Simulation summary

When rhombohedral AlF3 is calculated with DFT-PBEsol, the conduction-band effective mass is 0.54 m0.

When Tl2MnGeTe4 (I-42m) (+2.4% biaxial strain in the (001) plane) is calculated with SevenNet-0 (machine-learned potential), the mean atomic volume is 34 Å3/atom. When unstrained Tl2MnGeTe4 (I-42m) is measured, the volume is 30.70 Å³/atom (175 K, diffraction).

We ran DFT-PBEsol on PbVN2F2 (Pm) (in the HfVN2F2 lattice) and found that its density of states within about 0.2 eV of the Fermi energy is 0.389 states/eV per atom.

When In2O3 (C2/m) (biaxial ε∥ = +1%, (100) plane) is calculated with DFT-PBEsol, the strain energy is 1.829 meV per atom and the half-trace of the in-plane stress tensor (compression negative) is 2.328 GPa.